| Crystal | Symmetry | System | Theory | Remark | Result |
|---|---|---|---|---|---|
| B8 MgTe | - | Cu_Mg | r²SCAN+rVV10, against HSE06's band edges | - | E_A − E_V 0.51 eV; trap depth of the deepest defect level, relative to the nearest band edge 0.51 eV; defect emission peak energy 0.58 eV; classical energy barrier to non-radiative capture at the defect 0.20 eV |
| Ho2MoC2 | P42/mnm | - | DFT-r2SCAN | - | atomic volume 15.9 Å³/atom |
| Mg2CdZnSe4 | I-42m | (110) surface | DFT-r2SCAN | - | γ_surf 0.47 J m-2 |
| RuO4 | P-43n | - | DFT-HSE06 | - | theoretical minimum direct energy gap 3.56 eV; theoretical E_g^SOC 3.56 eV |
| V3SiC2 | P63/mmc | pH: 7 | a Pourbaix diagram (r²SCAN, with tabulated energies of ions and oxides) | - | aqueous decomposition free energy ΔG_pbx at 0 V and pH 7 1.40 eV per atom; dissolved plus gaseous atom fraction on an O- and H-free basis (pH = 7, E = 0 V) 50 %; Pilling–Bedworth ratio for the O-containing solids formed at pH 7 and 0 V 1.2 |
| Pr3GaO6(131) slab | Cmc21 | - | r²SCAN+rVV10 | - | γ_surf 1.40 J m-2 |
| W4Cr5 | I4/mmm | - | DFT-r2SCAN | - | calculated density 13.02 g/cm3; energy above the lowest-energy combination of other phases 160 meV atom⁻¹; atomisation energy per atom 5.32 eV per atom; Fermi-level density of states 0.27 per eV per atom |
| CaHfN2 | R-3m | - | r²SCANh | - | magnetization M 0.00 μ_B/atom |
| NbIrB3 | Cmcm | neutral Nb vacancy | DFT-r2SCAN | - | change in total cell magnetization due to one vacancy 0.00 μB |
| Sr2CaTeO6 | P21/c | - | DFT-HSE06 | - | electron Fermi-surface complexity factor calculated with the HSE06 hybrid functional 1; HSE06 electron effective mass along the lightest direction 0.47 m₀; effective mass m* of electrons along the axis of largest mass from the HSE06 hybrid functional 0.51 m₀; smallest HSE06 direct gap between the first and second conduction bands near the band edge 0.44 eV; assured electron complexity factor (HSE06) 1; assured HSE06 electron DOS effective mass 0.48 m₀ |
| ZnHfN2 | P3m1 | - | G0W0 from r²SCAN (with r²SCAN's spin-orbit coupling added) | - | theoretical lowest direct energy gap at the G0W0 level including spin–orbit interaction 3.71 eV; theoretical minimum direct gap minus fundamental gap from G0W0 with spin-orbit coupling 0.37 eV |
| Ca2AgIn | Pmma | - | DFT-r2SCAN | - | calculated density 4.72 g/cm3; energy above the lowest-energy combination of other phases 17 meV atom⁻¹; Fermi-level density of states 0.57 per eV per atom |
| TmCoC2 | Amm2 | - | DFT-r2SCAN | - | atomic volume 11.4 Å³/atom |
| ZrPdCu | P4/nmm | - | r²SCAN+rVV10 | - | weighted surface energy of the Wulff shape 2.04 J m-2; dominant facet family's share of the equilibrium crystal shape (ECS) area 34 %; ECS flatness 1; elongation of the Wulff polyhedron 1.11; sphericity of the Wulff shape 0.93; formation energy at a particle size of 5 nm -0.219 eV per atom |
| Ti4VGe3(001) slab | I4/mcm | - | DFT-r2SCAN | - | γ_surf 1.84 J m-2 |
| Lu12NbSb3O28(30-1) slab | C2/m | - | DFT-r2SCAN | - | γ_surf 1.01 J m-2 |
| TlMgF3 fluoroperovskite | - | - | r²SCAN+rVV10 | - | calculated density 7.10 g/cm3; energy above the lowest-energy combination of other phases -5 meV atom⁻¹; atomisation energy per atom 4.47 eV per atom |
| CuPS3(101) slab | P42/mnm | - | RPBE | relaxed again to an a axis 8% longer than its try's | RPBE-calculated hydrogen adsorption energy ΔE_H* 0.73 eV |
| MgHf2Al5 | Pbam | - | r²SCAN, from the Fermi surface | - | mean free-carrier plasma frequency ω_pl 5.04 eV |
| Ca4Zr4Ge7RuO28 | P1 | - | DFT-r2SCAN | - | bulk modulus 121 GPa |
| Na2PtS2 | Cmc21 | - | HSE06+D3 | - | theoretical band gap 2.30 eV |
| zinc-blende InAs | F-43m | (110) surface | RPBE | relaxed again to a volume 9% larger than its try's | RPBE-calculated hydrogen adsorption energy ΔE_H* 0.61 eV |
| defect chalcopyrite HgGa2Te4 | - | - | DFT-HSE06 | - | theoretical minimum direct energy gap 1.47 eV; theoretical E_g^SOC 1.16 eV |
| VW3(111) slab | Fm-3m | - | DFT-r2SCAN | - | γ_surf 3.77 J m-2 |